Simulation summary

We ran hybrid DFT (HSE06) on wurtzite CdTe (P63mc, no. 186) and found that its calculated band gap is 1.60 eV. As measured, CdTe (P63mc) has a band gap of 1.47 eV (film, UV-Vis absorption).

We ran r²SCAN+D3(BJ) on AlPGeS (P3m1, no. 156) and found that its volume per atom is 21.8 A^3/atom.

We ran DFT-PBEsol on TaHf2Se6 (C2/m, no. 12) and found that its DOS within ~0.2 eV of EF is 0.315 states/eV per atom.

We ran vdW-DF-cx on C6H12 (P21/c) and found that its calculated direct band gap is 7.030 eV.